At the PBE+D3(BJ) level, AgP2BiSe6 (R-3) shows a volume of 24.7 A^3/atom. In experiments on AgP2BiSe6 (R-3), the volume is 25.30 Å³/atom (293 K, diffraction).
According to SevenNet-0+D3(BJ) (machine-learned potential), GaInN2 (P3m1) has a volume of 13.6 A^3/atom.
At the DFT (PBEsol) level, HfSi2N4 (P2_1/m) shows a volume of 12.3 A^3/atom.
According to DFT (PBEsol), K3MgCd2F9 (P-3m1) has a volume of 15.3 A^3/atom.